{"formula": "beta-molybdenum digermanide", "xc": "PBEsol", "length of lattice vector a [angstrom]": 3.299, "unit cell dimension c [angstrom]": 8.192, "ρ_calc [g/cm³]": 8.987, "average distance from each atom to its closest neighbor [angstrom]": 2.666, "minimum distance from Mo to its nearest neighbors [angstrom]": 2.684, "distance from Mo to its farthest first-shell neighbor [angstrom]": 2.768, "observed": "a = 3.313, c = 8.195 Å (β, X-ray diffraction), density = 8.91 g/cm³ (β, MoSi2 type, X-ray)"}
{"formula": "TiWTa₂", "sg": "C2/m, no. 12", "case": "C2/m ordering, 44% unlike pairs", "xc": "PBEsol", "length of lattice vector a [angstrom]": 5.579, "length of lattice vector b [angstrom]": 9.078, "unit cell dimension c [angstrom]": 2.796, "ρ_calc [g/cm³]": 14.75, "average distance from each atom to its closest neighbor [angstrom]": 2.785}
{"formula": "gamma-Ca2SiO4", "sg": "Pnma", "case": "+1% biaxial strain in the (100) plane", "xc": "PBEsol", "length of lattice vector a [angstrom]": 11.08, "length of lattice vector b [angstrom]": 6.794, "unit cell dimension c [angstrom]": 5.122, "ρ_calc [g/cm³]": 2.967, "average distance from each atom to its closest neighbor [angstrom]": 1.835, "minimum distance from Si to its nearest neighbors [angstrom]": 1.641, "observed": "Ca2SiO4 (gamma (olivine type), Pnma): a = 5.076, b = 11.214, c = 6.758 Å (ceramic, powder XRD, on the paper's own axes); unstrained Ca2SiO4 (γ (shannonite), Pnma): density = 2.97 g/cm³"}
{"formula": "diarsenic triselenide", "case": "free-standing 2D crystal", "xc": "PBEsol", "length of lattice vector a [angstrom]": 4.150, "length of lattice vector b [angstrom]": 12.01, "average distance from each atom to its closest neighbor [angstrom]": 2.395, "vertical distance between the top and bottom atoms [angstrom]": 2.931, "minimum distance from As to its nearest neighbors [angstrom]": 2.379, "distance from As to its farthest first-shell neighbor [angstrom]": 2.461}
{"formula": "rutile niobium(IV) oxide", "case": "P = 12 GPa", "xc": "r2SCAN", "length of lattice vector a [angstrom]": 4.883, "unit cell dimension c [angstrom]": 2.838, "ρ_calc [g/cm³]": 6.130, "average distance from each atom to its closest neighbor [angstrom]": 1.971, "minimum distance from Nb to its nearest neighbors [angstrom]": 1.971, "distance from Nb to its farthest first-shell neighbor [angstrom]": 2.052, "observed": "NbO2 (rutile type, P42/mnm) at ambient pressure: density = 5.9 g/cm³; NbO2 (rutile, P42/mnm) at ambient pressure: a = 4.84 Å"}
{"formula": "Zr3O", "sg": "R-3c", "case": "+1.5% uniaxial strain along [0001]", "xc": "PBE", "length of lattice vector a [angstrom]": 5.634, "unit cell dimension c [angstrom]": 15.86, "ρ_calc [g/cm³]": 6.619, "average distance from each atom to its closest neighbor [angstrom]": 2.279, "minimum distance from Zr to its nearest neighbors [angstrom]": 2.279, "distance from Zr to its farthest first-shell neighbor [angstrom]": 2.279, "observed": "unstrained Zr3O (R-3c): a = 5.63, c = 15.592 Å (diffraction)"}
{"formula": "Hf3ReS4Se4", "sg": "P3m1", "case": "at 4 GPa", "xc": "PBE+D3(BJ)", "length of lattice vector a [angstrom]": 3.449, "unit cell dimension c [angstrom]": 23.33, "ρ_calc [g/cm³]": 8.055, "average distance from each atom to its closest neighbor [angstrom]": 2.542}
{"formula": "Ir₂PtNiSi₄", "sg": "Pm, no. 6", "case": "-2.4% (100) biaxial strain", "xc": "PBE", "length of lattice vector a [angstrom]": 5.480, "length of lattice vector b [angstrom]": 3.435, "unit cell dimension c [angstrom]": 5.904, "ρ_calc [g/cm³]": 11.21, "average distance from each atom to its closest neighbor [angstrom]": 2.374, "minimum distance from Ir to its nearest neighbors [angstrom]": 2.363}
{"formula": "Sn₂NbTiO₆", "sg": "I4mm, no. 107", "xc": "PBEsol", "length of lattice vector a [angstrom]": 5.591, "unit cell dimension c [angstrom]": 8.258, "ρ_calc [g/cm³]": 6.100, "average distance from each atom to its closest neighbor [angstrom]": 2.004, "minimum distance from O to its nearest neighbors [angstrom]": 1.788, "distance from O to its farthest first-shell neighbor [angstrom]": 2.027}
{"formula": "VMoSe₃S", "sg": "P3m1, no. 156", "case": "P = 1 GPa", "xc": "PBE+D3(BJ)", "length of lattice vector a [angstrom]": 3.234, "unit cell dimension c [angstrom]": 12.22, "ρ_calc [g/cm³]": 6.242, "average distance from each atom to its closest neighbor [angstrom]": 2.453, "minimum distance from V to its nearest neighbors [angstrom]": 2.460, "distance from V to its farthest first-shell neighbor [angstrom]": 2.464}
{"formula": "Y₂Sc₃N₅", "sg": "C2/m, no. 12", "case": "-3% [100] uniaxial strain", "xc": "PBEsol", "length of lattice vector a [angstrom]": 10.53, "length of lattice vector b [angstrom]": 3.299, "unit cell dimension c [angstrom]": 8.031, "ρ_calc [g/cm³]": 5.199, "average distance from each atom to its closest neighbor [angstrom]": 2.237, "minimum distance from Y to its nearest neighbors [angstrom]": 2.310}
{"formula": "IrCuAl₂", "sg": "P6₃mc, no. 186", "case": "+2.4% [11̄00] uniaxial strain", "xc": "PBEsol", "length of lattice vector a [angstrom]": 4.219, "unit cell dimension c [angstrom]": 7.695, "ρ_calc [g/cm³]": 8.814, "average distance from each atom to its closest neighbor [angstrom]": 2.494, "minimum distance from Cu to its nearest neighbors [angstrom]": 2.552, "distance from Cu to its farthest first-shell neighbor [angstrom]": 2.775}
{"formula": "In₇GaP₄As₄", "sg": "Pmm2, no. 25", "case": "+1.6% (001) biaxial strain", "xc": "PBE", "length of lattice vector a [angstrom]": 8.637, "length of lattice vector b [angstrom]": 8.663, "unit cell dimension c [angstrom]": 5.909, "ρ_calc [g/cm³]": 4.871, "average distance from each atom to its closest neighbor [angstrom]": 2.573, "minimum distance from As to its nearest neighbors [angstrom]": 2.523}
{"formula": "Cr₄V₂O₁₃", "sg": "Fmmm, no. 69", "xc": "PBE+U", "length of lattice vector a [angstrom]": 3.860, "length of lattice vector b [angstrom]": 11.95, "unit cell dimension c [angstrom]": 19.21}
{"formula": "Bi2TeSe", "sg": "P3m1", "xc": "PBE+D3(BJ)", "length of lattice vector a [angstrom]": 4.322, "unit cell dimension c [angstrom]": 23.17, "ρ_calc [g/cm³]": 8.298, "average distance from each atom to its closest neighbor [angstrom]": 3.018, "minimum distance from Se to its nearest neighbors [angstrom]": 2.903, "distance from Se to its farthest first-shell neighbor [angstrom]": 3.117}
{"formula": "GaAl₂As₃", "sg": "P3m1, no. 156", "xc": "PBEsol", "length of lattice vector a [angstrom]": 4.022, "unit cell dimension c [angstrom]": 9.844, "ρ_calc [g/cm³]": 4.195, "average distance from each atom to its closest neighbor [angstrom]": 2.461, "minimum distance from Al to its nearest neighbors [angstrom]": 2.459, "distance from Al to its farthest first-shell neighbor [angstrom]": 2.465}
{"formula": "EuCu₉Zn₂", "sg": "P6₃/mmc, no. 194", "xc": "PBE+U", "length of lattice vector a [angstrom]": 5.079, "unit cell dimension c [angstrom]": 15.74}
{"formula": "MgCdS₂", "sg": "R3m, no. 160", "case": "-1% (0001) biaxial strain", "xc": "PBEsol", "length of lattice vector a [angstrom]": 4.024, "unit cell dimension c [angstrom]": 20.00, "ρ_calc [g/cm³]": 3.567, "average distance from each atom to its closest neighbor [angstrom]": 2.458, "minimum distance from Mg to its nearest neighbors [angstrom]": 2.440, "distance from Mg to its farthest first-shell neighbor [angstrom]": 2.448}
{"formula": "body-centered tetragonal zinc monoxide", "case": "P = 3 GPa", "xc": "PBEsol", "length of lattice vector a [angstrom]": 5.469, "unit cell dimension c [angstrom]": 3.246, "ρ_calc [g/cm³]": 5.568, "average distance from each atom to its closest neighbor [angstrom]": 1.927, "minimum distance from Zn to its nearest neighbors [angstrom]": 1.927, "distance from Zn to its farthest first-shell neighbor [angstrom]": 1.999, "observed": "ZnO (zincite, P63mc) at ambient pressure: density = 5.675 g/cm³ (at STP)"}
{"formula": "TiTaW₂", "sg": "P3̄m1, no. 164", "case": "+2% [112̄0] uniaxial strain", "xc": "PBEsol", "length of lattice vector a [angstrom]": 4.495, "unit cell dimension c [angstrom]": 10.96, "ρ_calc [g/cm³]": 15.28, "average distance from each atom to its closest neighbor [angstrom]": 2.694, "minimum distance from Ta to its nearest neighbors [angstrom]": 2.691, "distance from Ta to its farthest first-shell neighbor [angstrom]": 3.197}
{"formula": "Zn₂CrFe₃O₈", "sg": "R3̄m, no. 166", "xc": "PBE+U", "length of lattice vector a [angstrom]": 6.028, "unit cell dimension c [angstrom]": 14.75}
{"formula": "Bi₂MnFeO₆", "sg": "R3, no. 146", "xc": "PBEsol", "length of lattice vector a [angstrom]": 5.492, "unit cell dimension c [angstrom]": 13.42, "ρ_calc [g/cm³]": 8.881, "average distance from each atom to its closest neighbor [angstrom]": 2.022, "minimum distance from O to its nearest neighbors [angstrom]": 1.923, "distance from O to its farthest first-shell neighbor [angstrom]": 2.071}
{"formula": "TaNb₄N₅", "sg": "Amm2, no. 38", "case": "-1.6% (001) biaxial strain", "xc": "r2SCAN", "length of lattice vector a [angstrom]": 2.833, "length of lattice vector b [angstrom]": 2.903, "unit cell dimension c [angstrom]": 25.80, "ρ_calc [g/cm³]": 9.744, "average distance from each atom to its closest neighbor [angstrom]": 2.204, "minimum distance from N to its nearest neighbors [angstrom]": 2.199}
{"formula": "InGa₃Al₂As₆", "sg": "P3m1, no. 156", "xc": "r2SCAN", "length of lattice vector a [angstrom]": 4.046, "unit cell dimension c [angstrom]": 20.06, "ρ_calc [g/cm³]": 4.832, "average distance from each atom to its closest neighbor [angstrom]": 2.472, "minimum distance from In to its nearest neighbors [angstrom]": 2.563, "distance from In to its farthest first-shell neighbor [angstrom]": 2.637}